DFT results

OFR2 gives tetragonal Al2 Cu1 Nb1 [P4/mmm, #123] an electronic density of states near the Fermi level (within about 0.2 eV) of 0.269 states/eV per atom and a mean Fermi speed of 5.849 10⁵ m/s. r2SCAN+D3(BJ) gives rhombohedral Al3 Pd1 Sc2 [R-3m, #166] an electronic density of states near the Fermi level (within about 0.2 eV) of 0.653 states/eV per atom. LDA predicts that orthorhombic Ag1 Mo5 Ru1 Ti1 [Pmm2, #25] has an electronic density of states near the Fermi level (within about 0.2 eV) of 0.968 states/eV per atom. PBEsol predicts that SnPb3C2Ge2 [Pmm2] (+0.8% biaxial strain in the (001) plane) has an electronic density of states near the Fermi level (within about 0.2 eV) of 0.283 states/eV per atom, a strain energy of 0.812 meV per atom and an avg. in-plane stress (+ = tension) of 0.691 GPa. r2SCAN+SOC predicts that tetragonal Ga1 Hf1 In2 [I-4m2, #119] has an electronic density of states near the Fermi level (within about 0.2 eV) of 0.304 states/eV per atom and a mean Fermi speed of 7.431 10⁵ m/s. PBEsol gives cubic Al1 Co4 Nb1 [F-43m, #216] an electronic density of states near the Fermi level (within about 0.2 eV) of 1.233 states/eV per atom, a G_Hill of 101.4 GPa, a Hill Young's modulus EH of 266.8 GPa, a second-order elastic constant C11 of 349.9 GPa, a second-order elastic constant C12 of 187.2 GPa and a second-order elastic constant C44 of 117.5 GPa. HSE03 gives tetragonal Cu1 Ga1 La4 [P4/mmm, #123] (remark: doubtful: it relaxed to a cell whose proportions differ from the given one's by over 8%) an electronic density of states near the Fermi level (within about 0.2 eV) of 1.167 states/eV per atom. rSCAN predicts that tetragonal Ca1 La1 Pd1 [I4mm, #107] has an electronic density of states near the Fermi level (within about 0.2 eV) of 0.999 states/eV per atom and a mean Fermi speed of 3.265 10⁵ m/s. HSE06 gives CuAl [Pm-3m] (+2.4% biaxial strain in the (001) plane, other dimensions held) an electronic density of states near the Fermi level (within about 0.2 eV) of 0.308 states/eV per atom, a mean Fermi speed of 9.175 10⁵ m/s and an avg. in-plane stress (+ = tension) of 4.514 GPa. PBEsol gives trigonal Ir2 Mg1 Sn2 [P-3m1, #164] (biaxial ε∥ = +0.75%, (11-20) plane) an electronic density of states near the Fermi level (within about 0.2 eV) of 0.401 states/eV per atom, a strain energy of 1.515 meV per atom and an avg. in-plane stress (+ = tension) of 1.741 GPa. PBEsol predicts that Ni5Sb [Cmmm] has an electronic density of states near the Fermi level (within about 0.2 eV) of 1.245 states/eV per atom, a G_Hill of 76.01 GPa, a Hill Young's modulus EH of 203.0 GPa, an isotropic Poisson ratio (VRH) of 0.335, a polycrystalline P-wave velocity of 5.592 km/s and an isotropic aggregate VS of 2.784 km/s. LDA gives cubic Hf1 Ni3 [Pm-3m, #221] (remark: doubtful: the average over energy may be far from the value at the Fermi level itself, and can even change the other way) an electronic density of states near the Fermi level (within about 0.2 eV) of 0.701 states/eV per atom. M06-SX gives hexagonal Ag1 Cu1 [P63/mmc, #194] an electronic density of states near the Fermi level (within about 0.2 eV) of 0.198 states/eV per atom and a mean Fermi speed of 11.16 10⁵ m/s. When unstrained Co4 Ga1 Y1 (alloy, P6/mmm) is measured, the ordered moment is 1.6 μB (for Co, 2 K, powder neutron diffraction). r2SCAN gives cubic Co4 Ga1 Y1 [F-43m, #216] (uniaxial ε_[001] = -3%, ε⊥ = 0) an electronic density of states near the Fermi level (within about 0.2 eV) of 0.951 states/eV per atom, a spin polarization near the Fermi level of -50.13 %, a maximum spin magnetic moment on a single atom of 1.753 μB, a strain energy of 2.883 meV per atom and an axial stress under uniaxial loading (tensile positive) of -3.268 GPa. LAK predicts that PdAgO2 [Pmmm] (-2% biaxial strain in the (001) plane) has an electronic density of states near the Fermi level (within about 0.2 eV) of 0.454 states/eV per atom, a mean Fermi speed of 3.132 10⁵ m/s, a strain energy of 6.013 meV per atom and an avg. in-plane stress (+ = tension) of -3.066 GPa. v2-sregTM gives ZnGa3Al4 [Imm2] an electronic density of states near the Fermi level (within about 0.2 eV) of 0.358 states/eV per atom. SCAN+rVV10 gives orthorhombic Ru1 Zr3 [Immm, #71] an electronic density of states near the Fermi level (within about 0.2 eV) of 0.925 states/eV per atom and a mean Fermi speed of 3.471 10⁵ m/s. rSCAN predicts that tetragonal Al5 Ru1 Ta1 Ti1 [P4/mmm, #123] has an electronic density of states near the Fermi level (within about 0.2 eV) of 0.620 states/eV per atom. WC predicts that orthorhombic Ag1 Al2 Ru2 Ti1 [Cmmm, #65] has an electronic density of states near the Fermi level (within about 0.2 eV) of 0.561 states/eV per atom. WC predicts that HfAuAl [P-6m2] has an electronic density of states near the Fermi level (within about 0.2 eV) of 0.516 states/eV per atom, a mean Fermi speed of 4.834 10⁵ m/s and an E − E(F-43m) of -34.01 meV per atom. PBEsol gives tetragonal Ni1 Pt1 Si1 [P42/mmc, #131] an electronic density of states near the Fermi level (within about 0.2 eV) of 0.360 states/eV per atom, a free-carrier plasma energy averaged over all directions of 6.050 eV, a bare in-plane plasma frequency ωp,ab of 5.206 eV, a Drude plasma frequency for light polarized along c of 7.457 eV, a direction-averaged resistivity scaling figure of merit (ρ0λ) of 10.91 10⁻¹⁶ Ω m² and a resistivity–mean free path product in the basal plane of 16.21 10⁻¹⁶ Ω m². LAK gives cubic Cd1 Co1 Ni1 Pb1 [F-43m, #216] (fixed CdRhNiPb cell) an electronic density of states near the Fermi level (within about 0.2 eV) of 0.353 states/eV per atom, a mean Fermi speed of 6.761 10⁵ m/s, a spin polarization near the Fermi level of -13.70 % and a maximum spin magnetic moment on a single atom of 1.864 μB. r2SCAN gives L11 PtCu (+4.5% (11-20) biaxial strain, out-of-plane dimension fixed) an electronic density of states near the Fermi level (within about 0.2 eV) of 0.434 states/eV per atom, a mean Fermi speed of 7.573 10⁵ m/s, a strain energy of 73.59 meV per atom and an avg. in-plane stress (+ = tension) of 16.96 GPa. r2SCAN predicts that hexagonal In2 Mg6 Pt1 [P-62m, #189] (remark: doubtful) has an electronic density of states near the Fermi level (within about 0.2 eV) of 0.304 states/eV per atom. PBEsol gives NbNiGe [P4/nmm] (on the lattice of ZrNiGe) an electronic density of states near the Fermi level (within about 0.2 eV) of 0.885 states/eV per atom, a free-carrier plasma energy averaged over all directions of 3.255 eV, a bare in-plane plasma frequency ωp,ab of 3.267 eV, a Drude plasma frequency for light polarized along c of 3.230 eV, a direction-averaged resistivity scaling figure of merit (ρ0λ) of 13.08 10⁻¹⁶ Ω m² and a resistivity–mean free path product in the basal plane of 12.83 10⁻¹⁶ Ω m². r2SCAN gives Ti4Fe [I4/m] an electronic density of states near the Fermi level (within about 0.2 eV) of 1.212 states/eV per atom. LDA predicts that monoclinic Au2 Br3 Cl1 [Pm, #6] (at p = 8 GPa) has an electronic density of states near the Fermi level (within about 0.2 eV) of 0.446 states/eV per atom. r2SCAN predicts that Al4BP4Sb [R3m] (at 3 GPa) has an electronic density of states near the Fermi level (within about 0.2 eV) of 0.107 states/eV per atom. optPBE-vdW gives tetragonal Cu4 Ga1 Mg1 Zn2 [P4/mmm, #123] an electronic density of states near the Fermi level (within about 0.2 eV) of 0.229 states/eV per atom. HSE06 gives hexagonal Cu6 Ti2 W1 [P6/mmm, #191] an electronic density of states near the Fermi level (within about 0.2 eV) of 0.278 states/eV per atom. r2SCAN+rVV10 gives ThCr2Si2-type SrCo2Si2 [I4/mmm] (+1% biaxial strain in the (001) plane, other dimensions held) an electronic density of states near the Fermi level (within about 0.2 eV) of 0.389 states/eV per atom, a strain energy of 3.031 meV per atom and an avg. in-plane stress (+ = tension) of 2.840 GPa. r2SCAN predicts that trigonal S4 Se2 Ti3 [P3m1, #156] (fixed Ge3S4Se2 cell) has an electronic density of states near the Fermi level (within about 0.2 eV) of 0.169 states/eV per atom.